Within PET-OMat-S (machine-learned potential), orthorhombic GaAlPSb [Pmm2] (-3.6% uniaxial deformation along [010]) is found to have an average volume per atom of 25 A^3/atom.
Measurements on unstrained KTaO3 (cubic perovskite, Pm-3m) find a highest zone-centre phonon of 838 cm⁻¹ (295 K, infrared reflectance). Within PBEsol, cubic KTO (KTaO₃) [Pm3̄m] (-1.2% (001) biaxial strain) (remark: without LO-TO splitting) is found to have a highest-frequency Γ mode without LO–TO splitting of 578 1/cm.
TiTaC2 [P4/mmm] was studied in PBEsol, where its θ_D from the mean sound velocity equals 719.1 K.
Measurements on unstrained GaP (F-43m) find a hole mass of 0.67 m_e (300 K). zinc-blende gallium phosphide (+1.6% equibiaxial strain in (001), other strain components zero) was studied in PBE, where its orientationally averaged effective hole mass (harmonic average) equals 0.198 m₀, its E_strained − E_unstrained equals 5.997 meV/atom and its average in-plane stress (tensile positive) equals 2.684 GPa.
Within r2SCAN+D3(BJ), L12 Ag3Mg [Pm-3m] is found to have a DOS near E_F (about ±0.2 eV) of 0.271 states/eV per atom and an average Fermi velocity of 12.84 10⁵ m/s.
AuCu3-type YPt₃ was studied in PBE, where its theoretical band-gap energy equals 0.0 eV.
Within PBEsol, rhombohedral AlCu [R3̄m] is found to have a θ_D from the mean sound velocity of 400.4 K.
When unstrained TaNi2 (I4/mmm) is measured, the volume is 13.11 Å³/atom (diffraction). C11b TaNi₂ (+1% uniaxial deformation along [110]) was studied in PBEsol, where its average volume per atom equals 13 A^3/atom.
trigonal In₂GaN₃ [P3̄m1] was studied in PET-OMat-S (machine-learned potential), where its average volume per atom equals 12 A^3/atom.
As measured, unstrained Li (Im-3m) has a volume of 21.61 Å³/atom (293 K, diffraction). Within LDA, cubic lithium metal (Li) [Im3̄m] (+1.6% (001) biaxial strain) is found to have an average volume per atom of 19 A^3/atom.
Experimentally, BN (F-43m) at ambient pressure has a volume of 5.91 Å³/atom (diffraction). cubic boron nitride (BN) [F4̄3m] (under 12 GPa) was studied in WC, where its average volume per atom equals 6 A^3/atom.
B2 RhAl [Pm-3m] was studied in revPBE, where its average volume per atom equals 14 A^3/atom.
Measurements on unstrained InP (F-43m) find a volume of 25.27 Å³/atom (diffraction). Within GFN1-xTB (tight binding), zinc-blende indium phosphide [F4̄3m] (-0.75% uniaxial deformation along [001]) is found to have an average volume per atom of 27 A^3/atom.
Within PBE, rhombohedral NaNGeO [R3m] is found to have a theoretical lowest direct band-gap energy E_dir of 0.528 eV.
Within HSE06@PBE, α-quartz BeF2 [P3121] is found to have a theoretical lowest direct band-gap energy E_dir of 10.99 eV.
Within PBE+D3(BJ), cubic KLi₃I₄ [Pm3̄m] is found to have an orientationally averaged effective hole mass (harmonic average) of 0.738 m₀, a G_H of 11.99 GPa, a Hill Young's modulus E_H of 29.77 GPa, a maximum phonon frequency at Γ (simulation cell) of 207.4 1/cm, a Voigt-Reuss-Hill Poisson ratio ν_VRH of 0.241 and a polycrystalline longitudinal sound velocity of 3.049 km s⁻¹.